| formula | symmetry | system | functional | remark | result | lab value |
|---|---|---|---|---|---|---|
| MgAgAs-type ScAuSn | - | at 4 GPa | HSEsol | - | calculated min. direct gap 1.826 eV | - |
| ordered CdS₀.₇₅Se₀.₂₅ | I4/mmm | -1% uniaxial strain along [100] | HISS | - | calculated min. direct gap 2.239 eV; strain-induced change in total energy 0.681 meV atom⁻¹; tension-positive uniaxial stress -1.067 GPa | - |
| ZrTeS4 | P2/m | +1.8% shear strain between [100] and [010] | r2SCAN+D3(BJ) | - | calculated min. direct gap 1.242 eV | - |
| ordered Si₀.₅Sn₀.₅ | P6̄m2 | at 1.5 GPa | LDA | - | calculated min. direct gap 0.226 eV | - |
| ScVO₄ | P2/c | - | PBEsol | - | calculated min. direct gap 2.031 eV | ScVO4 (I41/amd): optical gap = 3.49 eV (77 K, lowest band of the luminescence excitation spectrum) |
| AuAlTe2 | I-42d | - | HSE06 | - | calculated min. direct gap 1.152 eV | - |
| hexagonal InGaO₃ | P6₃/mmc | +1.6% biaxial strain in the (11-20) plane | CAM-B3LYP | - | calculated min. direct gap 6.448 eV | unstrained InGaO3 (β-Ga2O3 type, C2/m): band gap = 3.3 eV (approximate) |
| Li₂GeSe₃ | Imm2 | - | r²SCAN | - | calculated min. direct gap 1.017 eV | - |
| TiSnS₂Se₂ | Pm | - | HISS | doubtful | calculated min. direct gap 1.169 eV | - |
| HfS₂ | R3̄m | at 1.5 GPa | vdW-DF2 | - | calculated min. direct gap 1.857 eV | - |
| RbLuO2 | P63/mmc | - | HSE06 | - | calculated min. direct gap 5.169 eV | - |
| SrSbAsO₆ | P312 | on the lattice of BaSbAsO6 | PBEsol | - | calculated min. direct gap 3.031 eV | - |
| Na₄BaBi₂ | R3̄m | - | HSE06 | - | calculated min. direct gap 0.608 eV | - |
| stannite-type CuZn₂InS₄ | - | +0.8% uniaxial strain along [110] | HSE06 | - | calculated min. direct gap 2.042 eV; strain-induced change in total energy 0.344 meV atom⁻¹; tension-positive uniaxial stress 0.660 GPa | - |
| ordered Al₀.₂Ga₀.₈As | R3m | - | DD-PBE0+SOC | - | calculated min. direct gap 1.040 eV | Al0.2Ga0.8As (alloy, F-43m): band gap = 1.76 eV (film, low temperature, -400 mV bias, photocurrent onset) |
| stannite Ag2ZnSiSe4 | I-42m | - | HSE06 | - | calculated min. direct gap 1.494 eV | - |